Calculated properties

| Compound | Symmetry | Case | observed | Theory | Remark | Result |
|---|---|---|---|---|---|---|
| alpha-gallium | - | shear strain of +1.8% between the [010] and [001] directions | unstrained Ga (α, Cmce): electron–phonon coupling constant 0.4 (by McMillan's formula, from measured Tc with mu* = 0.13) | PBEsol | - | electron-phonon coupling parameter 0.426; mean free path of electrons at 300 K 12.98 nm |
| Li3In2 | R-3m, no. 166 | shear strain of +4.5% between the [1-100] and [0001] directions | - | PBEsol | - | electron-phonon coupling parameter 0.319; mean free path of electrons at 300 K 14.66 nm |
| tetragonal zirconium dihydride | - | -3.6% axial strain along [100] at fixed cross-section | - | r2SCAN | - | electron-phonon coupling parameter 0.241; mean free path of electrons at 300 K 12.58 nm |
| fcc aluminum | - | - | electron–phonon coupling constant 0.4 (approximate) | PBEsol | - | electron-phonon coupling parameter 0.407; mean free path of electrons at 300 K 23.05 nm |
| VTiSi4 | F222, no. 22 | in the HfTiSi4 lattice | - | PBEsol | - | electron-phonon coupling parameter 0.229; mean free path of electrons at 300 K 10.97 nm |
| AlB2-type ScB2 | P6/mmm | +1.5% shear strain between [11-20] and [1-100] | - | PBEsol | - | electron-phonon coupling parameter 0.304; mean free path of electrons at 300 K 13.78 nm |
| C15 LaRh2 | Fd-3m | on the lattice of LaPt2 | - | PBEsol | - | electron-phonon coupling parameter 0.329; mean free path of electrons at 300 K 5.666 nm |
| B2 PdCu | Pm-3m | -1.5% biaxial strain in the (110) plane | - | PBEsol | - | electron-phonon coupling parameter 0.124; mean free path of electrons at 300 K 27.12 nm |
| LaH (lanthanum monohydride) | P6_3/mmc, no. 194 | - | - | PBEsol | doubtful | electron-phonon coupling parameter 0.560 |
| ordered Hf0.75Ti0.25N | Pm-3m, no. 221 | - | - | PBEsol | - | electron-phonon coupling parameter 0.831; mean free path of electrons at 300 K 4.057 nm |
| rock-salt HfC | Fm-3m | - | - | PBEsol | - | electron-phonon coupling parameter 0.177; mean free path of electrons at 300 K 24.21 nm |
| NaCl-type scandium monosulfide | - | - | electron–phonon coupling constant 0.61 (rocksalt, ceramic, by McMillan's formula, specific heat with McMillan formula) | r2SCAN | - | electron-phonon coupling parameter 0.916; mean free path of electrons at 300 K 2.604 nm |